At the r2SCAN level, hexagonal GdCl$_{3}$ (gadolinium chloride) [P6$_{3}$/m, #176] (remark: the magnetic order is undecided) shows a net magnetic moment μ of 1.8 Bohr magnetons per atom. When GdCl3 (P63/m) is measured, the saturation moment per atom is 1.75 μB.
According to r2SCAN, trigonal NiCu$_{8}$ [P-3m1, #164] (remark: the magnetic order is undecided) has a net magnetic moment μ of 0.0 Bohr magnetons per atom.
At the r2SCAN+rVV10 level, hexagonal La$_{3}$CuGeSe$_{7}$ [P6$_{3}$, #173] shows a net magnetic moment μ of 0.0 Bohr magnetons per atom.
According to r2SCAN, LaAuGe [P63mc] has a net magnetic moment μ of 0.0 Bohr magnetons per atom.
According to r2SCAN+rVV10, orthorhombic Cs$_{2}$Se$_{2}$ [Pbam, #55] has a net magnetic moment μ of 0.0 Bohr magnetons per atom.
At the r2SCAN+rVV10 level, AlGeSe3 [P-31m] shows a net magnetic moment μ of 0.0 Bohr magnetons per atom.
According to r2SCAN+rVV10, hexagonal UIrAl [P-62m, #189] has a net magnetic moment μ of 0.0 Bohr magnetons per atom. In experiments on it, the net moment is 0.32 μB/atom (at a low temperature, by magnetisation measurements, on a single crystal).
According to r2SCAN+rVV10, tetragonal Li$_{3}$Ba$_{2}$MgSb$_{4}$ [P-4m2, #115] has a net magnetic moment μ of 0.0 Bohr magnetons per atom.
At the r2SCAN+rVV10 level, orthorhombic ordered Sb$_{2}$Se$_{1.5}$S$_{1.5}$ [Pmc2$_{1}$, #26] shows a net magnetic moment μ of 0.0 Bohr magnetons per atom.
According to r2SCAN, orthorhombic TiSn$_{2}$ [Fddd, #70] has a net magnetic moment μ of 0.0 Bohr magnetons per atom.
According to r2SCAN, WReB [Fmmm] has a net magnetic moment μ of 0.0 Bohr magnetons per atom.
At the r2SCAN+rVV10 level, orthorhombic La$_{3}$Sb$_{2}$S [Fddd, #70] shows a net magnetic moment μ of 0.0 Bohr magnetons per atom.
At the HSE06 level, orthorhombic Na$_{2}$BaSi$_{4}$ [Ima2, #46] shows a net magnetic moment μ of 0.0 Bohr magnetons per atom.
At the r2SCAN level, tetragonal Ga$_{2}$SnS [I-42d, #122] shows a net magnetic moment μ of 0.0 Bohr magnetons per atom.
At the r2SCAN level, trigonal C$_{5}$N$_{6}$ [P3$_{2}$21, #154] shows a net magnetic moment μ of 0.0 Bohr magnetons per atom.
At the r2SCAN+U level, CaMnTi2O6 [P42mc] shows a net magnetic moment μ of 0.0 Bohr magnetons per atom.